Computed values

Crystal & Symmetry & System & Method & Calculated band gap [eV] & experiment \\
\hline
4H-Ge(10$\bar{1}$0) slab & P6$_3$/mmc & 10.4 Å film, hydrogen-capped & HSE06 hybrid DFT & 1.39 & - \\
ordered In$_{0.5}$Ga$_{0.5}$Se & P3m1 & 2D sheet, 4 layers & PBE+D3(BJ) & 0.68 & - \\
AuPd(11$\bar{2}$0) slab & R$\bar{3}$m & 9.9 Å film & DFT (PBEsol) & 0.00 & - \\
Pb2GeSi9C12 & P3m1 & - & r2SCAN meta-GGA & 2.13 & - \\
cubic BP & - & - & HSE06 hybrid DFT & 2.00 & band gap 2.2 eV (powder, optical spectroscopy) \\
cubic CdS(1 1 0) slab & F$\bar{4}$3m & 12.6 Å film & DFT-LDA & 1.62 & bulk CdS (sphalerite, F-43m): band gap 2.42 eV (298 K) \\
Cl$_6$GeMn & R3 & - & rev-vdW-DF2 & 0.75 & - \\
BiNaS$_2$ & R$\bar{3}$m & - & PBE+D3(BJ) & 1.48 & BiNaS2 (alloy, Fm-3m): band gap 1.4 eV (nanostructure, optical absorption) \\
AgCuS(1 0 0) slab & Cmcm & 3.9 Å film & DFT (PBEsol) & 2.35 & bulk AgCuS (room-temperature orthorhombic (beta), Cmc21): band gap 0.9 eV (optical diffuse reflectance) \\
Zn3CdS4 & P-43m & - & DFT-LDA & 1.74 & Cd0.25Zn0.75S (alloy, P63mc): band gap 3.2 eV (film, optical absorption) \\
monoclinic GaInO$_3$ & - & - & DFT-LDA & 1.50 & band gap 3.3 eV (β-Ga2O3 type, approximate) \\
YPtGa3 & I-4m2 & (100) surface, 4.1 Å film & DFT (PBEsol) & 0.00 & - \\